DFT results

AuCuAl (F-43m); DFT (PBEsol) (remark: without LO-TO splitting); maximum zone-center phonon frequency (no LO-TO splitting) 248 cm⁻¹
ZrPd₂ (I4/mmm); PET-OMAD-S (machine-learned potential) (remark: without LO-TO splitting); maximum zone-center phonon frequency (no LO-TO splitting) 179 cm⁻¹
rhombohedral Al₄C₃ (R3̄m), (0001) in-plane biaxial strain of +1%; DFT (PBEsol) (remark: without LO-TO splitting); maximum zone-center phonon frequency (no LO-TO splitting) 862 cm⁻¹ [observed: unstrained Al4C3 (R-3m): highest zone-centre phonon = 864.4 cm⁻¹ (powder, Raman)]
HfZrCN (P3m1); DFT (r2SCAN) (remark: without LO-TO splitting); maximum zone-center phonon frequency (no LO-TO splitting) 697 cm⁻¹
CaC₂ (I4/mmm); DFT (r2SCAN) (remark: without LO-TO splitting); maximum zone-center phonon frequency (no LO-TO splitting) 1909 cm⁻¹ [observed: highest zone-centre phonon = 1864 cm⁻¹ (powder, Raman at room temperature)]
cassiterite (SnO₂), [001] axis strained uniaxially by -0.5%; AM05 (remark: without LO-TO splitting); maximum zone-center phonon frequency (no LO-TO splitting) 719 cm⁻¹ [observed: unstrained SnO2 (rutile, P42/mnm): highest zone-centre phonon = 782 cm⁻¹ (single crystal, B2g, Raman active)]
Ca₂ZnN₂ (I4/mmm), under 8 GPa; DFT (PBEsol) (remark: without LO-TO splitting); maximum zone-center phonon frequency (no LO-TO splitting) 719 cm⁻¹
WMoGeSi (P3m1); DFT (r2SCAN) (remark: without LO-TO splitting); maximum zone-center phonon frequency (no LO-TO splitting) 424 cm⁻¹